Compound & Space group & Case & Method & Remark & Result & experimental value \\
\hline
Ta3MoZn2C2 & P3m1 & - & r²SCAN & - & E_form -0.4 eV/atom & - \\
orthorhombic BaLa₂Zn₂ & #65 & - & HSE & - & DOS near E_F (about ±0.2 eV) 1.166 states/eV per atom; Hill-averaged shear modulus G_H 10.89 GPa; E_Hill 27.09 GPa; Poisson's ratio (Voigt–Reuss–Hill average) 0.244; longitudinal sound speed in the polycrystalline material 2.472 km s⁻¹; v_t (polycrystal) 1.439 km s⁻¹ & - \\
trigonal As₃GaIn₅Sb₃ & #156 & - & r2SCAN0 & - & computed energy gap 0.6 eV & - \\
Nb4TaMo & P-3m1 & - & GGA-PBEsol & - & DOS near E_F (about ±0.2 eV) 1.241 states/eV per atom; Hill-averaged shear modulus G_H 40.11 GPa; E_Hill 112.8 GPa; elastic modulus C11 249.2 GPa; elastic modulus C12 168.4 GPa; elastic modulus C13 180.1 GPa & - \\
tetragonal FeI₄Li & #82 & - & PBEsol+U & not the ground state & largest single-site spin moment (m_max) 3.826 μ_B & - \\
tetragonal Al₃SiSr & #107 & - & MS-PBEl & - & average volume per atom 22 Å³ per atom & - \\
AuCaSb & F-43m & - & GGA-PBEsol & - & average volume per atom 25 Å³ per atom & AuCaSb (P63/mmc): volume 23.85 Å³/atom (diffraction) \\
Sr2SiSe5 & Cm & on the lattice of Ba2SiSe5 & r²SCAN & without LO-TO splitting & highest-frequency Γ mode without LO–TO splitting 454 cm-1 & - \\
rhombohedral F₃Ni & #167 & - & GGA-PBEsol & - & lowest ω_opt(Γ) (< 0 if imaginary) -297.5 cm-1 & - \\
CdTe & - & - & GGA-PBEsol & - & m_h* (harmonic average over directions) 0.133 m0; Hill-averaged shear modulus G_H 14.10 GPa; E_Hill 38.03 GPa; elastic modulus C11 53.23 GPa; elastic modulus C12 36.08 GPa; elastic modulus C44 19.68 GPa & hole mass 0.66 m_e (zincblende), shear modulus 14 GPa (polycrystal, 298 K), Young's modulus 37 GPa (zincblende), C11 53.51 GPa (zincblende, 298 K), C12 36.1 GPa, C44 20.4 GPa (cubic) \\
orthorhombic AsAu & #74 & - & GGA-PBEsol & - & Hill-averaged shear modulus G_H 29.04 GPa; E_Hill 78.69 GPa; Poisson's ratio (Voigt–Reuss–Hill average) 0.355; longitudinal sound speed in the polycrystalline material 3.361 km s⁻¹; v_t (polycrystal) 1.593 km s⁻¹; Debye temperature from elastic constants 197.5 K & - \\
LaAgCdSb2 & P3m1 & - & DD-RSH-CAM & - & computed energy gap 0.4 eV & - \\